Simulation summary

Formula  Space group  Case  Method  Remark  Result  lab value
Pt₃Cd₃Ga₂  Pmm2  -  DFT (PBE)  -  D(E) averaged from about 0.2 eV below to about 0.2 eV above EF 0.322 states/eV per atom  -
Ca₂GeO₄ (calcium orthogermanate)  Pbam  -  DFT (r2SCAN)  -  V/N 11.9 Å³ per atom  Ca2GeO4 (Pnma): volume = 14.46 Å³/atom (295 K, diffraction)
ordered Ga₀.₅Al₀.₅As  P3m1  -  PET-MAD-S 1.6 (machine-learned potential)  -  VRH shear modulus G 40.07 GPa; Hill Young's modulus EH 100.3 GPa; elastic stiffness coefficient c11 126.7 GPa; elastic stiffness coefficient c12 44.73 GPa; elastic stiffness coefficient c13 29.12 GPa; elastic stiffness coefficient c33 146.7 GPa  -
ordered Sn₀.₅Si₀.₅O₂  Pmn2₁  +0.5% biaxial strain parallel to (001)  PET-OMat-S (machine-learned potential)  -  V/N 10.3 Å³ per atom  -
LiGa3  Pm-3m  on the lattice of LuGa3  DFT (PBEsol)  doubtful  average vF 11.31 10⁵ m/s; longitudinal sound velocity vl (polycrystalline) 3.266 km/s  -
ordered W₀.₂₅Mo₀.₇₅N  C2/m  -0.75% biaxial strain parallel to (001)  DFT (PBE)  -  V/N 10.0 Å³ per atom  -
CoNiSi4  R-3m  -0.8% biaxial strain in the (0001) plane  GFN1-xTB (tight binding)  -  strain energy Es 1.168 meV/atom; avg. in-plane stress (+ = tension) -1.647 GPa  -
GeSi₅  Pmma  under an applied pressure of 1.5 GPa  SevenNet-0 (machine-learned potential)  -  lowest zone-center optical phonon frequency (negative if imaginary) 84.44 1/cm  -